Compound  Symmetry  System  Functional  Remark  Result  experiment
orthorhombic Pt₃Hg₃Ga₂  Pmm2, no. 25  -  PBEsol  -  formation energy -0.1 eV/atom  -
hexagonal HfMo₂N₃  P6̄m2, no. 187  +3% biaxial (101̄0) strain at constant perpendicular cell length  PBE  -  mean distance to the nearest neighbour 2.249 Å; shortest distance from Mo to its first shell of neighbours 2.229 Å; longest distance from Mo to its first shell of neighbours 2.260 Å  -
hexagonal Sr₂H₃NO₆  P6̄2m, no. 189  -  PBEsol  doubtful  hole mass (harmonic mean over directions) 3.931 m_e  -
hexagonal Na₆MnO₄  P6₃mc, no. 186  -  r²SCAN  doubtful: it includes the strain energy of another functional's geometry  formation energy -1.5 eV/atom  -
In2PAs  R-3m  -  PW91  -  formation energy 0.0 eV/atom  -
cubic cesium tin iodide  Pm3̄m, no. 221  in the CsSnBr₃ lattice  PET-MAD-S 1.6+D3(BJ) (machine-learned potential)  -  longitudinal speed of sound in a polycrystal 3.366 km/s; transverse speed of sound in a polycrystal 1.642 km/s; elastic Debye temperature 162.2 K  -
trigonal ordered HfS₀.₅Se₁.₅  P3̄m1, no. 164  P3̄m1 ordering, 25% unlike pairs  r²SCAN  -  hole mass (harmonic mean over directions) 0.292 m_e  -
NaI  Fm-3m  -  PET-OMAD-S (machine-learned potential)  -  volume 33 Å³/atom  volume = 33.90 Å³/atom (diffraction)
WGe2SiO8  Imm2  at 4 GPa  LDA  -  volume 9 Å³/atom  -
CuMnO2  C2/m  +0.75% uniaxial strain along [010]  PBE  doubtful  density of states within about 0.2 eV of the Fermi level 0.095 states/eV per atom; spin polarisation near the Fermi level 60.15 %  -
Cd5Se3Te2  Imm2  +2.25% shear strain between [100] and [001]  bond-order (force field)  -  energy relative to the unstrained cell 1.113 meV/atom; shear stress 0.537 GPa  -
orthorhombic Zn₅SSe₃Te  Imm2, no. 44  +3% biaxial (001) strain at constant perpendicular cell length  LDA  -  energy relative to the unstrained cell 17.69 meV/atom; mean in-plane stress, positive in tension 3.925 GPa  -
Ge3SiC2  P3m1  at 0.5 GPa  r²SCAN  -  lattice constant a 3.048 Å; lattice constant c 11.52 Å; density 4.835 g/cm³; mean distance to the nearest neighbour 1.977 Å  -
MoS2  -  sheet, +2% uniaxial strain along a shortest lattice vector  PET-OMAD-S (machine-learned potential)  -  lowest optical phonon at the zone centre (negative if imaginary) 258.6 cm⁻¹  -
tetragonal Ba₂ZrTiO₆  P4mm, no. 99  uniaxial strain ε = -2% along [100]  GLLB-SC  -  computed smallest direct gap 4.937 eV  -
tetragonal sodium lanthanum titanate  I4̄2m, no. 121  -  PBEsol  -  electron effective mass 0.70 m_e  -